Computed values

Task: estimate the r2SCAN meta-GGA result for Sn3Si3GeC3 in Cm.
Answer: calculated band gap 0.0 eV

Q: What does r2SCAN meta-GGA give for MoCu3 in P4/mmm (on the lattice of TaCu3)?
A: The calculated band gap is 0.0 eV.

Task: estimate the HSE06 hybrid DFT result for ordered Si1.5Ge0.5C3 in Cm (-0.75% biaxial strain in the (100) plane).
Answer: calculated band gap 1.5 eV

Task: estimate the SCAN result for CdHgZn4Se2Te4 in P2 (remark: doubtful: the gap is so narrow that the bands may be crossed or inverted).
Answer: calculated band gap 0.0 eV

Q: What does r2SCAN meta-GGA give for BAlAs2 in Pmm2 (+3% biaxial strain in the (001) plane, other dimensions held)?
A: The calculated band gap is 0.7 eV.

Task: estimate the HSE06 hybrid DFT result for AgGeP2 in I-42d.
Answer: calculated band gap 0.0 eV

Task: estimate the HSE06+D3(BJ) result for BaBi2O4 in C2/m (+2.4% biaxial strain in the (100) plane, other dimensions held).
Answer: calculated band gap 3.7 eV

Task: estimate the HSE06 hybrid DFT result for AuAl in P2_13 (on the lattice of PtAl).
Answer: calculated band gap 0.0 eV
Experiment gives unstrained AuAl (phase not stated) a band gap of 0 eV (metallic, no gap).

Q: What does evGW@r²SCAN give for ordered Ba3Mg0.5Zn0.5O4 in R32?
A: The calculated band gap is 3.8 eV.

Task: estimate the HSE06 hybrid DFT result for Hg2Zn2S3Se in P3m1.
Answer: calculated band gap 0.8 eV

Task: estimate the HSE06 hybrid DFT result for Rb2ZrCl4Br2 in I4/mmm (on the lattice of Rb2TiCl4Br2).
Answer: calculated band gap 4.2 eV
When unstrained Rb2ZrCl4Br2 (alloy, Fm-3m) is measured, the optical gap is 3.78 eV (optical band gap).

Q: What does r²SCAN+SOC give for YAl2GaN4 in Pm?
A: The calculated band gap is 2.6 eV.

Task: estimate the M08-HX result for SrGeF6 in Fm-3m.
Answer: calculated band gap 12.1 eV

Task: estimate the PBEsol+D3(BJ) result for AgTlSe in Pnma.
Answer: calculated band gap 0.5 eV

Task: estimate the LDA (VWN) result for NaCl-type MgSe (+1.2% uniaxial strain along [001]).
Answer: calculated band gap 1.6 eV
Experimentally, unstrained MgSe (zinc blende, F-43m) has a band gap of 4.05 eV (300 K).

Q: What does HISS give for beta-MoO3 in P21/c?
A: The calculated band gap is 3.5 eV.
Measurements on MoO3 (Pnma) find a band gap of 2.9 eV (direct).